DFT results

When C6H10N4O (P-1) at ambient pressure is measured, the volume is 10.34 Å³/atom (123 K, diffraction).
Q: What does HSE06+D3 give for C6H10N4O (space group P-1) (P = 0.5 GPa)?
A: The volume is 10 Å³/atom.

Q: What does PET-MAD-S 1.6 (machine-learned potential) give for AlNaS2 (space group R3m)?
A: The volume is 20 Å³/atom.

Q: What does vdW-DF-cx give for InLuCl6 (space group C2/m) (remark: doubtful: it includes the strain energy of another functional's geometry)?
A: The formation energy is -1.9 eV/atom.

Q: What does PBEsol give for LaLi2KBr6 (space group R3)?
A: The volume is 29 Å³/atom.

Q: What does DD-r2SCANH give for ullmannite-type BiIrSe (-1.6% uniaxial strain parallel to [111])?
A: The calculated band gap is 0.9 eV.

Task: estimate the WC result for AlFeCu2O4 (space group P-3m1) ((10-10) biaxial strain, ε = +3%).
Answer: density of states within about 0.2 eV of the Fermi level 0.344 states/eV per atom, spin polarisation near the Fermi level -97.11 % and largest spin moment on one atom 1.039 μB

Task: estimate the PBEsol result for WUN4 (space group P4/mmm) ((001) biaxial strain, ε = +1.5%).
Answer: lowest optical phonon at the zone centre (negative if imaginary) -535.3 cm⁻¹

Task: estimate the PET-OMat-S (machine-learned potential) result for ordered TiP0.5Sb0.5 (space group P63/mmc) (-2% uniaxial strain parallel to [11-20]).
Answer: volume 18 Å³/atom